First-principles data

* LiCoMn3O8 in #166: PBE+U max. atomic spin moment m_s 3.160 μ_B
* EuH2 in #62, -0.75% biaxial strain parallel to (001): GGA-PBEsol max. atomic spin moment m_s 6.579 μ_B, E_strained − E_unstrained 0.575 meV/atom, average in-plane stress (tensile positive) -0.754 GPa
* Co2PF in #160: rev-vdW-DF2 max. atomic spin moment m_s 1.801 μ_B
* Mn3Pd2BiSb in #227: GGA-PBE max. atomic spin moment m_s 3.510 μ_B
* AgFeC2O6 in #148, under uniaxial strain of -3% in the [0001] direction, other dimensions fixed: r²SCAN (remark: not the ground state) max. atomic spin moment m_s 3.962 μ_B
* Ti2NbVO8 in #35, +2.4% uniaxial strain parallel to [010]: GGA-PBE max. atomic spin moment m_s 1.264 μ_B, E_strained − E_unstrained 5.168 meV/atom, axial stress under uniaxial loading (tensile positive) 6.220 GPa
* Cs2MoCdF6 in #225: GGA-PBE (remark: doubtful) max. atomic spin moment m_s 1.086 μ_B
* NiPS3 in #12, +1.5% biaxial strain parallel to (001): DFT-LDA max. atomic spin moment m_s 1.045 μ_B [expt.: unstrained NiPS3 (C2/m): ordered moment = 1.05 μB (for Ni, by neutron diffraction)]
* Fe2CoPtB2 in #42: DFT-LDA max. atomic spin moment m_s 1.674 μ_B
* ordered CrI0.5Br2.5, nanosheet: GGA-PBEsol max. atomic spin moment m_s 2.751 μ_B
* Co7Si4 in #187, magnetic moments reversed on every other (11-20) plane: DFT-LDA max. atomic spin moment m_s 0.673 μ_B
* EuZrO2Cl2 in P4mm: GGA-PBEsol max. atomic spin moment m_s 6.489 μ_B
* Cr2GeO4F2 in #62: vdW-DF-C09 (remark: not the ground state) max. atomic spin moment m_s 2.755 μ_B
* MgAgNiF6 in #163: PBE+U max. atomic spin moment m_s 1.840 μ_B
* PbBiFeTiO6 in Imm2, +3% biaxial strain in the (001) plane: GGA-PBEsol max. atomic spin moment m_s 3.880 μ_B, E_strained − E_unstrained 10.68 meV/atom, average in-plane stress (tensile positive) 4.325 GPa
* Sc2Mn2Fe2O9 in #14: r²SCAN max. atomic spin moment m_s 4.040 μ_B